When Cl1 F6 Ge1 K3 (space group #127) is calculated with r²SCAN, the enthalpy of formation is -2.84 eV atom⁻¹.
We ran r²SCAN on CsCl-type ScIr and found that its enthalpy of formation is -1.13 eV atom⁻¹. As measured, it has a formation enthalpy of -179.4 kJ/mol (powder, direct synthesis calorimetry).